DFT results

compound, symmetry, method, cell volume per atom [Å³ per atom], experiment
trigonal Cs1 Mo2 O8 Sc1, #164, r2SCAN meta-GGA, 19.9, -
Na3AgO2, Ibam, r2SCAN meta-GGA, 14.4, volume = 14.68 Å³/atom (diffraction)